Calculated properties

According to r2SCAN+rVV10, Cs4InBi3 [P2_1/c, monoclinic] (no spin) has a volume of 44 Å³ per atom.
According to r2SCAN+U, Ca8MgZnFe6Si16O48 [C2, monoclinic] has a volume of 11 Å³ per atom.
According to r2SCAN meta-GGA, Pt5Cu6 [R-3m, rhombohedral] has a volume of 13 Å³ per atom.
At the r2SCAN meta-GGA level, MnIr3 [P6_3/mmc, hexagonal] shows a volume of 14 Å³ per atom.
At the r2SCAN meta-GGA level, η-Ta2N3 shows a volume of 10 Å³ per atom.
According to r2SCAN meta-GGA, pentatitanium trisilicide [P6_3/mcm, hexagonal] has a volume of 15 Å³ per atom. In the lab, Ti5Si3 (P63/mcm) shows a volume of 15.57 Å³/atom (diffraction).
At the r2SCAN+rVV10 level, orthorhombic magnesium germanium nitride [Pna2_1, orthorhombic] shows a volume of 12 Å³ per atom.
At the r2SCAN meta-GGA level, TiTaC2 [R-3m, rhombohedral] shows a volume of 11 Å³ per atom.
According to r2SCAN meta-GGA, Hf36ZrSi17C18 [P-6m2, hexagonal] has a volume of 16 Å³ per atom.
According to r2SCAN meta-GGA, Ta3GaC2 [P6_3/mmc, hexagonal] (no spin) has a volume of 13 Å³ per atom.
According to r2SCAN meta-GGA, K2Cu2ThSe4 [C2/m, monoclinic] has a volume of 26 Å³ per atom.
At the r2SCAN meta-GGA level, Sr3Ag4Al4 [Immm, orthorhombic] shows a volume of 25 Å³ per atom.